Crystal, Symmetry, System, Method, Remark, Result, observed
Y4AuCd, #123, -, r2SCAN meta-GGA, -, "C33 66.69 GPa; C44 35.81 GPa; Poisson's ratio (Voigt–Reuss–Hill average) 0.307; speed of sound (longitudinal, polycrystalline) 3.661 km s⁻¹; polycrystalline transverse sound velocity 1.931 km s⁻¹; Debye temperature ΘD from the average sound velocity 211.8 K", -
HfZrIr2Co2In2, #115, "(001) biaxial strain, ε = -0.8%", r2SCAN meta-GGA, -, magnetization M 0.26 μ_B/atom, -
CsGaSe2, Immm, at 8 GPa, DFT-LDA, -, calculated Eg 1.43 eV, -
BaSbAs, #11, "under uniaxial strain of +1% in the [001] direction, other dimensions fixed", DFT (PBEsol), -, "elastic strain energy 0.567 meV/atom; σ (uniaxial, tension positive) 0.617 GPa", -
W4BC, #13, -, r2SCAN meta-GGA, -, lattice parameter along the a axis 4.724 Å; b lattice parameter 6.122 Å; length of lattice vector c 5.294 Å; volumetric mass density 16.45 g/cc; mean nearest-neighbour (NN) spacing 2.123 Å; β angle of the conventional unit cell 90.03 degrees, -
C12H16ZnN2S8, #12, -, DFT-LDA, -, electron effective mass 2.04 mₑ, -
alpha-tin selenide, -, [100]–[001] shear strain: +6.75%, rev-vdW-DF2, -, electron effective mass 0.16 mₑ, -
TaCo4Ti5, #123, -, AM05, -, D(E) averaged from about 0.2 eV below to about 0.2 eV above EF 1.116 states/eV per atom, -
Zr6FeCd5, Immm, -, GAM, -, D(E) averaged from about 0.4 eV below to about 0.4 eV above EF 0.801 states/eV per atom, -
Mo2S3, P21/m, +2.25% biaxial strain in the (001) plane, optB86b-vdW, "doubtful: the average over energy may be far from the value at the Fermi level itself, and can even change the other way", D(E) averaged from about 0.2 eV below to about 0.2 eV above EF 0.434 states/eV per atom, -
FeCoZn, #194, -, r2SCAN meta-GGA, -, D(E) averaged from about 0.2 eV below to about 0.2 eV above EF 0.852 states/eV per atom; degree of spin polarisation around EF -59.46 %; largest on-site spin moment 2.829 μB, -
MgCuGaTe3, Cm, -, DFT (PBEsol), without LO-TO splitting, highest Γ-point phonon frequency 261 cm⁻¹, -
K3TeO3F3, #146, -, r²SCAN0, -, calculated lowest direct band-gap energy E_dir 5.815 eV, -
BaSrZr2O6, Amm2, -, DFT (PBEsol), -, volumetric mass density 5.808 g/cc; mean nearest-neighbour (NN) spacing 2.208 Å; lattice parameter along the a axis 8.309 Å; b lattice parameter 5.878 Å; length of lattice vector c 5.894 Å; d_avg (Sr site to first-shell neighbours) 2.695 Å, -
MnPtS2, R-3m, no spin, DFT (PBEsol), -, calculated Eg 0.00 eV, -
hexagonal tantalum diboride, -, -, MS1, -, ΔHf -0.57 eV per atom, "formation enthalpy -209.3 kJ/mol, or -0.7231 eV/atom (hexagonal)"
WSnS4, #8, -, r²SCAN+rVV10, -, D(E) averaged from about 0.2 eV below to about 0.2 eV above EF 0.267 states/eV per atom, -
orthorhombic indium monosulfide, #58, -, DFT-LDA, -, cell volume per atom 22.2 Å³/atom, volume 23.29 Å³/atom (diffraction)
In2Te, #63, -, HSE06 hybrid DFT, -, D(E) averaged from about 0.2 eV below to about 0.2 eV above EF 0.285 states/eV per atom, -
TaTi2S2Se4, #8, "(001) biaxial strain, ε = -1.5%", PBEsol+DMFT, -, maximum long-time d-shell magnetic moment in the paramagnetic phase 0.119 μB; maximum equal-time d-shell moment 1.502 μB; quasiparticle mass enhancement 1/Z 1.095, -
CCl3F3Sn, C2/m, -, r²SCAN-L, doubtful: it includes the strain energy of another functional's geometry, ΔHf -1.24 eV per atom, -
krypton (Kr), #225, P = 6 GPa, CHGNet 0.3.0+D3(BJ) (machine-learned potential), -, cell volume per atom 25.9 Å³/atom, -
Zn2Si, Fm-3m, -, HSE06 hybrid DFT, -, ΔHf 0.13 eV per atom, -
TlGa3Al3Sb7, R3m, -, PET-OMat-S+D3(BJ) (machine-learned potential), -, "C44 22.36 GPa; Poisson's ratio (Voigt–Reuss–Hill average) 0.281; speed of sound (longitudinal, polycrystalline) 3.925 km s⁻¹; polycrystalline transverse sound velocity 2.165 km s⁻¹; Debye temperature ΘD from the average sound velocity 231.1 K", -
ScAl6GaAs8, #156, -, DFT (PBEsol), -, frequency of the lowest Γ-point optical mode (negative values denote imaginary frequencies) 15.49 cm⁻¹, -
Al5As4P, #82, -, r2SCAN meta-GGA, -, ΔHf -0.65 eV per atom, -
CoRh4, I4/m, -, PBEsol+SOC, -, D(E) averaged from about 0.2 eV below to about 0.2 eV above EF 1.415 states/eV per atom; largest on-site spin moment 1.627 μB; maximum absolute m_orb over all atomic sites 0.082 μB, -
yttrium platinum borocarbide (YPt2B2C), #139, under uniaxial strain of -2% in the [001] direction, HSE06 hybrid DFT, -, "D(E) averaged from about 0.2 eV below to about 0.2 eV above EF 0.280 states/eV per atom; elastic strain energy 5.630 meV/atom; σ (uniaxial, tension positive) -6.947 GPa", -
SrPtMnGe2, #119, -, PBEsol+DMFT, -, maximum long-time d-shell magnetic moment in the paramagnetic phase 2.915 μB; maximum equal-time d-shell moment 3.230 μB, -
Nb8Sn3AuC4, Imm2, at 1.5 GPa, r2SCAN meta-GGA, -, lattice parameter along the a axis 3.213 Å; b lattice parameter 27.87 Å; length of lattice vector c 5.551 Å; volumetric mass density 8.982 g/cc; mean nearest-neighbour (NN) spacing 2.374 Å; smallest first-neighbour distance of carbon 2.167 Å, -
CaPdGa, #14, "(100) biaxial strain, ε = +1%", r2SCAN meta-GGA, -, d_max from Ga to its first coordination shell 2.800 Å; strain perpendicular to the (100) plane -0.966 %, -
LuAlB2O6, #148, "(0001) biaxial strain, ε = +0.8%", MACE-MPA-0 (machine-learned potential), -, cell volume per atom 9.6 Å³/atom, -